Calculated properties

According to TM, a sheet of SnI2O6F2 (space group P21) (1 layer) has an ionization energy of 7.31 eV. According to BEEF-vdW, a neutral Co interstitial in Zr6CoAs2 (space group P31m) (27-atom cell) has a density of states within about 0.4 eV of the Fermi level of 0.833 states/eV per atom. At the r2SCAN+SOC level, aluminum on the zinc site (Al_Zn) in Zn₄Pt₂Rh (space group I4/mmm) (6.25% Al doping) shows a density of states within about 0.4 eV of the Fermi level of 0.287 states/eV per atom. At the TASK level, S substituting for Br in K4OBr2 (space group I4/mmm) (1 in 10) shows a net spin moment of the cell of 1 μB and a largest spin moment on one atom of 0.177 μB. At the GGA-PBEsol level, the (10-10) facet of GaIrFe (space group P-62m) (16.4 Å thick layer) shows a surface energy of 2.13 J/m2. At the EAM (force field) level, PdPtCo₂ (space group P4/nmm) shows a volume of 12.9 Å³/atom. At the optB88-vdW level, Sn₂PtIrMn₂ (space group P-4m2) (remark: doubtful) shows a net magnetic moment of 1.16 μB/atom. As measured, MnPt0.5Ir0.5Sn (alloy, cubic half-Heusler, F-43m) has a saturation moment per atom of 0.9267 μB (5 K, SQUID-VSM isothermal magnetisation). According to PET-OMat-S (machine-learned potential), Ga2Al2BP5 (space group Cm) has a formation energy of -0.39 eV/atom. According to vdW-DF2, a (001) film of MoCo2 (about 8 Å thick ({0001} on the underlying hexagonal axes), with Ni for the outermost Co) has a work function of 5.10 eV. At the MACE-MPA-0 (machine-learned potential) level, NbMnCd₂O₆ (space group C2) (remark: not the ground state) shows a volume of 12.4 Å³/atom. According to GGA-PBEsol, Sn₂InTe₄ (space group I-42d) has a density of states within about 0.4 eV of the Fermi level of 0.321 states/eV per atom. At the HSE level, silver on the tungsten site (Ag_W) in hexagonal tungstic oxide (space group P6/mmm) (11.1% Ag doping) shows a calculated gap between filled and empty levels of 0.000 eV.